Relaxed structures from a DFT study of As on Mo's site in MoTe2 (P63/mmc)

They can include metastable forms and reference structures, such as a clean host or a free molecule. Learned potentials proposed many of the starting structures, and made any amorphous part.

A periodic cell (AsMo17Te36, charge -1, net moment 2 μB), relaxed in HSE06:
54
Lattice="10.6266 0 0 5.3133 9.2029 0 0 0 14.1809" pbc="T T T"
Te 1.871 0.875 1.676
Te 5.277 1.003 1.702
Te 10.55 4.263 1.672
Te 12.356 7.146 1.714
Te 8.894 7.19 1.719
Te 3.511 4.077 1.797
Te 7.084 4.083 1.796
Te 5.308 7.151 1.792
Te 8.822 0.998 1.895
Mo 3.57 1.983 3.544
Mo 6.941 2.008 3.536
Mo 5.3 5.1 3.542
Mo 8.831 5.23 3.542
Mo 12.349 5.163 3.545
Mo 7.162 8.095 3.545
Mo 14.077 8.07 3.537
Mo 10.641 8.204 3.541
As 11.39 2.498 3.556
Te 8.841 1.01 5.156
Te 3.514 4.077 5.291
Te 7.085 4.079 5.285
Te 5.303 7.152 5.291
Te 1.885 0.872 5.419
Te 5.286 1.002 5.378
Te 10.55 4.271 5.424
Te 8.899 7.187 5.367
Te 12.362 7.154 5.367
Te 3.528 2.039 8.86
Te 7.073 2.033 8.857
Te 10.61 2.036 8.861
Te 5.298 5.103 8.859
Te 8.837 5.104 8.861
Te 12.384 5.103 8.858
Te 7.066 8.168 8.86
Te 10.613 8.175 8.864
Te 14.155 8.177 8.854
Mo 1.762 1.016 10.631
Mo 5.304 1.024 10.635
Mo 8.843 1.016 10.633
Mo 3.53 4.085 10.632
Mo 7.074 4.08 10.632
Mo 10.616 4.089 10.632
Mo 5.299 7.154 10.633
Mo 8.842 7.152 10.632
Mo 12.393 7.152 10.63
Te 3.525 2.038 12.406
Te 7.074 2.033 12.411
Te 10.611 2.036 12.403
Te 5.298 5.103 12.405
Te 8.836 5.103 12.404
Te 12.385 5.104 12.404
Te 7.067 8.169 12.403
Te 10.615 8.171 12.4
Te 14.153 8.174 12.408

A periodic cell (AsMo17Te36, net moment 3 μB), relaxed in HSE06:
54
Lattice="10.6266 0 0 5.3133 9.2029 0 0 0 14.1809" pbc="T T T"
Te 1.888 0.866 1.705
Te 5.299 1.002 1.71
Te 10.553 4.28 1.701
Te 8.9 7.191 1.688
Te 12.37 7.164 1.721
Te 3.534 4.088 1.794
Te 7.088 4.078 1.793
Te 5.306 7.155 1.789
Te 8.845 1.01 1.921
Mo 3.605 2.003 3.548
Mo 6.951 2.015 3.549
As 11.438 2.524 3.546
Mo 5.324 5.114 3.549
Mo 12.388 5.186 3.549
Mo 8.8 5.257 3.548
Mo 7.173 8.054 3.549
Mo 10.631 8.194 3.549
Mo 14.088 8.071 3.551
Te 8.842 1.008 5.182
Te 3.534 4.086 5.303
Te 7.088 4.078 5.305
Te 5.307 7.154 5.31
Te 1.889 0.867 5.39
Te 5.297 1.001 5.386
Te 10.552 4.276 5.395
Te 8.901 7.188 5.409
Te 12.369 7.162 5.378
Te 3.539 2.045 8.86
Te 7.085 2.04 8.857
Te 10.623 2.043 8.859
Te 5.309 5.11 8.858
Te 8.851 5.109 8.863
Te 12.396 5.11 8.859
Te 7.077 8.178 8.863
Te 10.626 8.181 8.864
Te 14.167 8.183 8.855
Mo 1.772 1.026 10.631
Mo 5.316 1.03 10.632
Mo 8.858 1.025 10.631
Mo 3.544 4.092 10.631
Mo 7.084 4.089 10.63
Mo 10.629 4.093 10.631
Mo 5.311 7.16 10.631
Mo 8.856 7.16 10.631
Mo 12.404 7.16 10.629
Te 3.538 2.045 12.403
Te 7.086 2.041 12.406
Te 10.622 2.043 12.403
Te 5.31 5.109 12.403
Te 8.85 5.109 12.398
Te 12.397 5.111 12.401
Te 7.078 8.178 12.399
Te 10.627 8.179 12.397
Te 14.166 8.183 12.405

A periodic cell (AsMo17Te36, net moment 1 μB), relaxed in DD-RSH-CAM with forces of up to 0.11 eV/Å left:
54
Lattice="10.6266 0 0 5.3133 9.2029 0 0 0 14.1809" pbc="T T T"
Te 1.952 0.851 1.614
Te 10.569 4.339 1.615
Te 5.358 1.015 1.717
Te 8.93 7.205 1.683
Te 12.411 7.209 1.729
Te 3.539 4.09 1.754
Te 7.09 4.06 1.8
Te 5.289 7.166 1.799
Te 9.04 1.126 2.237
As 11.46 2.53 3.387
Mo 3.61 2.002 3.517
Mo 5.319 5.106 3.541
Mo 8.833 5.24 3.512
Mo 12.386 5.186 3.515
Mo 7.18 8.086 3.511
Mo 6.948 2.025 3.619
Mo 14.095 8.067 3.624
Mo 10.646 8.202 3.553
Te 1.823 0.885 5.302
Te 3.52 4.08 5.287
Te 7.096 4.117 5.316
Te 10.531 4.2 5.306
Te 5.345 7.139 5.318
Te 8.71 0.931 5.407
Te 5.249 1.001 5.423
Te 12.343 7.114 5.412
Te 8.896 7.183 5.365
Te 7.087 2.048 8.849
Te 14.173 8.183 8.846
Te 3.539 2.048 8.856
Te 10.632 2.048 8.854
Te 5.316 5.113 8.854
Te 8.859 5.114 8.86
Te 12.397 5.109 8.856
Te 7.086 8.182 8.86
Te 10.626 8.184 8.858
Mo 1.777 1.03 10.635
Mo 5.321 1.034 10.629
Mo 8.863 1.028 10.62
Mo 3.55 4.096 10.63
Mo 7.09 4.092 10.631
Mo 10.634 4.094 10.636
Mo 5.317 7.162 10.63
Mo 8.863 7.165 10.635
Mo 12.409 7.166 10.625
Te 3.547 2.049 12.405
Te 7.095 2.042 12.406
Te 10.621 2.042 12.408
Te 5.316 5.113 12.408
Te 8.852 5.112 12.405
Te 12.405 5.117 12.402
Te 7.082 8.179 12.405
Te 10.636 8.185 12.401
Te 14.171 8.19 12.403

A periodic cell (AsMo17Te36, charge -1), relaxed in DD-RSH-CAM:
54
Lattice="10.6266 0 0 5.3133 9.2029 0 0 0 14.1809" pbc="T T T"
Te 1.914 0.833 1.617
Te 10.528 4.319 1.618
Te 5.337 1.004 1.721
Te 8.886 7.184 1.712
Te 12.389 7.196 1.736
Te 7.055 4.044 1.794
Te 3.495 4.067 1.752
Te 5.256 7.15 1.796
Te 9.023 1.12 2.253
As 11.416 2.507 3.388
Mo 3.578 1.977 3.509
Mo 5.275 5.083 3.534
Mo 8.799 5.197 3.506
Mo 12.343 5.169 3.509
Mo 7.124 8.086 3.505
Mo 10.617 8.187 3.549
Mo 6.936 2.019 3.609
Mo 14.081 8.067 3.617
Te 1.779 0.866 5.283
Te 3.478 4.058 5.281
Te 7.059 4.098 5.304
Te 10.488 4.173 5.291
Te 5.309 7.122 5.307
Te 8.861 7.165 5.328
Te 5.247 0.992 5.405
Te 12.33 7.117 5.392
Te 8.619 0.885 5.53
Te 3.522 2.036 8.864
Te 7.066 2.041 8.857
Te 10.615 2.037 8.864
Te 5.299 5.103 8.866
Te 8.841 5.104 8.871
Te 12.379 5.099 8.864
Te 7.069 8.169 8.871
Te 10.607 8.173 8.869
Te 14.157 8.168 8.853
Mo 1.762 1.016 10.646
Mo 5.304 1.025 10.641
Mo 8.841 1.016 10.626
Mo 3.53 4.085 10.639
Mo 7.072 4.081 10.646
Mo 10.616 4.086 10.647
Mo 5.298 7.152 10.647
Mo 8.844 7.152 10.649
Mo 12.393 7.155 10.636
Te 3.528 2.038 12.418
Te 7.078 2.029 12.421
Te 10.603 2.031 12.415
Te 5.296 5.102 12.422
Te 8.836 5.101 12.419
Te 12.387 5.107 12.415
Te 7.065 8.169 12.421
Te 10.619 8.175 12.414
Te 14.151 8.182 12.418

A periodic cell (AsMo17Te36, charge -2, net moment 1 μB), relaxed in DD-RSH-CAM with forces of up to 0.13 eV/Å left:
54
Lattice="10.6266 0 0 5.3133 9.2029 0 0 0 14.1809" pbc="T T T"
Te 1.887 0.863 1.638
Te 10.546 4.283 1.635
Te 5.304 1.004 1.72
Te 8.891 7.189 1.703
Te 12.373 7.165 1.734
Te 3.508 4.072 1.789
Te 7.078 4.055 1.812
Te 5.279 7.161 1.812
Te 8.881 1.034 1.974
Mo 3.56 1.974 3.531
As 11.343 2.469 3.481
Mo 5.289 5.093 3.55
Mo 8.824 5.234 3.537
Mo 12.338 5.153 3.533
Mo 7.165 8.088 3.54
Mo 6.95 1.982 3.578
Mo 14.057 8.093 3.583
Mo 10.629 8.193 3.551
Te 3.494 4.063 5.287
Te 7.083 4.075 5.294
Te 5.3 7.152 5.3
Te 1.833 0.885 5.389
Te 8.707 0.933 5.426
Te 5.264 0.996 5.39
Te 10.534 4.218 5.396
Te 12.345 7.129 5.38
Te 8.886 7.178 5.379
Te 7.076 2.039 8.847
Te 14.161 8.178 8.842
Te 3.533 2.042 8.857
Te 10.618 2.04 8.863
Te 5.308 5.11 8.866
Te 8.845 5.108 8.858
Te 12.388 5.105 8.856
Te 7.074 8.173 8.859
Te 10.616 8.179 8.864
Mo 1.775 1.017 10.638
Mo 5.311 1.033 10.639
Mo 8.841 1.015 10.629
Mo 3.534 4.086 10.636
Mo 7.086 4.082 10.641
Mo 10.621 4.099 10.639
Mo 5.303 7.166 10.642
Mo 8.846 7.152 10.639
Mo 12.405 7.156 10.631
Te 3.533 2.042 12.418
Te 7.083 2.033 12.424
Te 10.613 2.037 12.407
Te 5.305 5.108 12.414
Te 8.844 5.108 12.418
Te 12.394 5.11 12.414
Te 7.075 8.174 12.417
Te 10.624 8.175 12.407
Te 14.156 8.184 12.422

A periodic cell (AsMo17Te36, charge -3), relaxed in DD-RSH-CAM:
54
Lattice="10.6266 0 0 5.3133 9.2029 0 0 0 14.1809" pbc="T T T"
Te 1.978 0.984 1.659
Te 5.347 0.997 1.679
Te 8.687 0.986 1.671
Te 12.383 7.177 1.719
Te 3.489 4.074 1.833
Te 7.066 4.11 1.784
Te 10.61 4.129 1.776
Te 5.314 7.183 1.787
Te 8.881 7.151 1.787
As 10.665 1.168 3.541
Mo 3.702 1.947 3.548
Mo 6.954 2.044 3.541
Mo 5.293 5.138 3.544
Mo 8.831 5.137 3.543
Mo 12.338 5.228 3.543
Mo 7.135 8.204 3.544
Mo 10.667 8.216 3.544
Mo 14.096 8.156 3.549
Te 3.489 4.076 5.256
Te 7.066 4.108 5.298
Te 10.607 4.117 5.305
Te 8.881 7.149 5.301
Te 5.316 7.181 5.308
Te 1.975 0.982 5.425
Te 5.355 0.993 5.41
Te 8.691 0.991 5.416
Te 12.381 7.171 5.372
Te 5.306 5.117 8.846
Te 8.856 5.112 8.843
Te 12.388 5.111 8.849
Te 3.545 2.049 8.859
Te 7.081 2.049 8.864
Te 10.627 2.052 8.861
Te 7.082 8.175 8.857
Te 10.622 8.183 8.861
Te 14.168 8.185 8.851
Mo 1.779 1.027 10.635
Mo 5.312 1.031 10.643
Mo 8.861 1.025 10.636
Mo 3.545 4.098 10.637
Mo 7.082 4.108 10.634
Mo 10.621 4.105 10.642
Mo 8.855 7.149 10.638
Mo 5.31 7.156 10.635
Mo 12.405 7.16 10.634
Te 3.539 2.048 12.42
Te 10.627 2.048 12.416
Te 7.087 2.052 12.415
Te 5.309 5.116 12.425
Te 8.847 5.11 12.432
Te 12.392 5.114 12.423
Te 7.08 8.175 12.413
Te 10.624 8.173 12.415
Te 14.168 8.18 12.417

A periodic cell (AsMo17Te36, charge +1), relaxed in DD-RSH-CAM with forces of up to 0.10 eV/Å left:
54
Lattice="10.6266 0 0 5.3133 9.2029 0 0 0 14.1809" pbc="T T T"
Te 1.876 0.848 1.706
Te 5.313 1.007 1.661
Te 10.525 4.279 1.7
Te 12.379 7.173 1.673
Te 3.507 4.074 1.807
Te 7.065 4.103 1.765
Te 5.315 7.121 1.763
Te 8.919 7.198 1.77
Te 8.92 1.054 2.178
Mo 3.624 1.938 3.548
As 11.559 2.592 3.536
Mo 8.823 5.184 3.55
Mo 12.333 5.232 3.548
Mo 7.126 8.108 3.546
Mo 6.862 2.089 3.563
Mo 5.328 5.11 3.551
Mo 14.108 7.96 3.564
Mo 10.701 8.235 3.553
Te 8.886 1.036 4.994
Te 3.503 4.073 5.289
Te 7.067 4.11 5.342
Te 5.325 7.117 5.343
Te 8.914 7.196 5.328
Te 1.862 0.851 5.377
Te 5.295 1.005 5.447
Te 10.523 4.257 5.387
Te 12.368 7.161 5.436
Te 7.087 2.038 8.85
Te 14.166 8.184 8.847
Te 3.534 2.045 8.854
Te 10.615 2.039 8.851
Te 5.306 5.107 8.851
Te 8.849 5.109 8.856
Te 12.391 5.106 8.852
Te 7.077 8.176 8.855
Te 10.624 8.181 8.859
Mo 1.766 1.026 10.627
Mo 5.315 1.031 10.626
Mo 8.855 1.022 10.627
Mo 3.539 4.091 10.627
Mo 7.083 4.087 10.626
Mo 10.626 4.088 10.628
Mo 5.31 7.159 10.626
Mo 8.856 7.161 10.627
Mo 12.403 7.159 10.625
Te 3.534 2.044 12.402
Te 7.085 2.04 12.405
Te 10.614 2.039 12.404
Te 5.307 5.108 12.402
Te 8.847 5.109 12.399
Te 12.394 5.108 12.401
Te 7.077 8.175 12.4
Te 10.627 8.18 12.395
Te 14.165 8.182 12.403

A periodic cell (AsMo17Te36, charge -1, net moment 2 μB), relaxed in DD-RSH-CAM with forces of up to 0.11 eV/Å left:
54
Lattice="10.6266 0 0 5.3133 9.2029 0 0 0 14.1809" pbc="T T T"
Te 1.87 0.874 1.668
Te 5.276 1.002 1.692
Te 10.55 4.263 1.664
Te 12.355 7.146 1.706
Te 8.896 7.191 1.709
Te 3.511 4.077 1.794
Te 7.085 4.083 1.791
Te 5.307 7.152 1.787
Te 8.821 0.998 1.886
Mo 3.571 1.982 3.544
Mo 6.939 2.006 3.535
Mo 5.301 5.1 3.542
Mo 8.831 5.234 3.542
Mo 12.349 5.165 3.545
Mo 7.167 8.094 3.545
Mo 14.074 8.069 3.537
Mo 10.642 8.204 3.541
As 11.389 2.498 3.558
Te 8.842 1.011 5.161
Te 3.513 4.077 5.294
Te 7.086 4.078 5.289
Te 5.303 7.152 5.295
Te 1.886 0.871 5.429
Te 5.286 1.002 5.386
Te 10.55 4.273 5.434
Te 8.901 7.188 5.377
Te 12.362 7.154 5.375
Te 14.154 8.177 8.85
Te 3.528 2.039 8.857
Te 7.073 2.032 8.852
Te 10.609 2.035 8.857
Te 5.298 5.103 8.855
Te 8.836 5.104 8.857
Te 12.384 5.102 8.854
Te 7.065 8.168 8.856
Te 10.612 8.176 8.861
Mo 1.762 1.016 10.631
Mo 5.305 1.024 10.636
Mo 8.843 1.016 10.633
Mo 3.531 4.085 10.632
Mo 7.074 4.08 10.632
Mo 10.616 4.089 10.632
Mo 5.299 7.155 10.633
Mo 8.841 7.152 10.632
Mo 12.393 7.152 10.629
Te 3.524 2.038 12.41
Te 7.074 2.033 12.416
Te 10.611 2.036 12.407
Te 5.298 5.103 12.41
Te 8.836 5.103 12.408
Te 12.385 5.104 12.408
Te 7.067 8.169 12.407
Te 10.615 8.17 12.404
Te 14.153 8.175 12.413

A periodic cell (AsMo17Te36, net moment 3 μB), relaxed in DD-RSH-CAM:
54
Lattice="10.6266 0 0 5.3133 9.2029 0 0 0 14.1809" pbc="T T T"
Te 1.887 0.865 1.694
Te 5.298 1.002 1.702
Te 10.553 4.28 1.69
Te 8.902 7.193 1.681
Te 12.369 7.164 1.713
Te 3.533 4.088 1.791
Te 7.088 4.077 1.788
Te 5.305 7.157 1.784
Te 8.846 1.01 1.914
Mo 3.606 2.001 3.548
Mo 6.95 2.012 3.549
As 11.437 2.523 3.546
Mo 5.327 5.115 3.549
Mo 12.387 5.187 3.549
Mo 8.802 5.26 3.548
Mo 7.177 8.054 3.549
Mo 10.633 8.195 3.549
Mo 14.085 8.072 3.551
Te 8.842 1.009 5.19
Te 3.533 4.086 5.306
Te 7.089 4.077 5.31
Te 5.306 7.155 5.315
Te 1.888 0.867 5.401
Te 5.297 1.001 5.395
Te 10.551 4.276 5.405
Te 8.903 7.189 5.416
Te 12.368 7.162 5.386
Te 3.539 2.045 8.856
Te 7.086 2.04 8.853
Te 10.622 2.042 8.855
Te 5.309 5.11 8.854
Te 8.85 5.109 8.859
Te 12.396 5.109 8.855
Te 7.077 8.177 8.86
Te 10.625 8.181 8.861
Te 14.166 8.184 8.85
Mo 1.772 1.026 10.631
Mo 5.317 1.03 10.632
Mo 8.858 1.025 10.631
Mo 3.544 4.092 10.631
Mo 7.084 4.088 10.63
Mo 10.629 4.092 10.631
Mo 5.31 7.16 10.631
Mo 8.856 7.16 10.631
Mo 12.405 7.16 10.629
Te 3.538 2.045 12.407
Te 7.086 2.04 12.411
Te 10.622 2.042 12.407
Te 5.309 5.109 12.408
Te 8.849 5.108 12.402
Te 12.397 5.11 12.405
Te 7.078 8.177 12.402
Te 10.627 8.179 12.401
Te 14.165 8.183 12.409

A periodic cell (AsMo17Te36, charge +1, net moment 2 μB), relaxed in HSE06:
54
Lattice="10.6266 0 0 5.3133 9.2029 0 0 0 14.1809" pbc="T T T"
Te 1.943 0.847 1.688
Te 5.35 1.012 1.725
Te 10.559 4.329 1.676
Te 8.922 7.2 1.684
Te 12.405 7.198 1.742
Te 3.564 4.101 1.769
Te 7.096 4.063 1.805
Te 5.296 7.168 1.794
Te 8.999 1.101 2.204
Mo 3.63 2.015 3.54
As 11.492 2.554 3.451
Mo 12.41 5.186 3.537
Mo 8.813 5.262 3.538
Mo 7.175 8.061 3.535
Mo 6.942 2.024 3.614
Mo 5.34 5.127 3.554
Mo 14.105 8.054 3.619
Mo 10.629 8.2 3.564
Te 1.838 0.879 5.316
Te 8.742 0.948 5.35
Te 3.545 4.091 5.311
Te 7.092 4.105 5.33
Te 10.534 4.218 5.319
Te 5.336 7.142 5.341
Te 5.263 1.002 5.426
Te 12.35 7.125 5.412
Te 8.893 7.189 5.401
Te 7.088 2.049 8.863
Te 3.536 2.05 8.867
Te 10.628 2.051 8.866
Te 5.313 5.117 8.867
Te 8.858 5.116 8.872
Te 12.396 5.112 8.868
Te 7.082 8.188 8.874
Te 10.626 8.185 8.873
Te 14.171 8.188 8.862
Mo 1.772 1.034 10.642
Mo 5.319 1.036 10.634
Mo 8.861 1.032 10.632
Mo 3.547 4.099 10.637
Mo 7.087 4.095 10.637
Mo 10.632 4.096 10.642
Mo 5.314 7.166 10.638
Mo 8.859 7.167 10.64
Mo 12.407 7.167 10.634
Te 7.09 2.046 12.409
Te 10.62 2.047 12.412
Te 3.544 2.052 12.407
Te 5.313 5.116 12.409
Te 8.851 5.115 12.406
Te 12.402 5.119 12.407
Te 7.08 8.185 12.408
Te 10.633 8.188 12.401
Te 14.168 8.192 12.408

A periodic cell (AsMo17Te36, charge +1, net moment 2 μB), relaxed in DD-RSH-CAM:
54
Lattice="10.6266 0 0 5.3133 9.2029 0 0 0 14.1809" pbc="T T T"
Te 1.944 0.846 1.673
Te 5.354 1.012 1.719
Te 10.559 4.332 1.664
Te 8.925 7.202 1.677
Te 12.406 7.201 1.738
Te 3.562 4.1 1.768
Te 7.096 4.061 1.802
Te 5.293 7.169 1.791
Te 9.005 1.104 2.206
As 11.491 2.554 3.446
Mo 3.632 2.011 3.539
Mo 12.407 5.19 3.537
Mo 8.812 5.264 3.537
Mo 7.178 8.059 3.534
Mo 6.941 2.023 3.619
Mo 5.341 5.127 3.555
Mo 14.104 8.054 3.623
Mo 10.63 8.201 3.566
Te 1.838 0.878 5.323
Te 3.543 4.09 5.311
Te 7.093 4.106 5.336
Te 10.533 4.218 5.327
Te 5.337 7.142 5.347
Te 8.741 0.947 5.363
Te 5.261 1.001 5.437
Te 12.348 7.125 5.421
Te 8.893 7.189 5.408
Te 7.088 2.049 8.857
Te 3.536 2.051 8.863
Te 10.628 2.05 8.861
Te 5.312 5.116 8.861
Te 8.858 5.115 8.868
Te 12.396 5.112 8.863
Te 7.081 8.188 8.87
Te 10.625 8.185 8.868
Te 14.171 8.188 8.856
Mo 1.772 1.035 10.642
Mo 5.319 1.037 10.633
Mo 8.861 1.032 10.631
Mo 3.547 4.099 10.636
Mo 7.087 4.095 10.636
Mo 10.633 4.096 10.642
Mo 5.313 7.166 10.637
Mo 8.859 7.167 10.64
Mo 12.408 7.167 10.633
Te 7.09 2.046 12.412
Te 10.619 2.047 12.416
Te 3.544 2.052 12.411
Te 5.313 5.116 12.412
Te 8.851 5.114 12.409
Te 12.402 5.119 12.41
Te 7.079 8.185 12.411
Te 10.633 8.188 12.403
Te 14.168 8.192 12.411
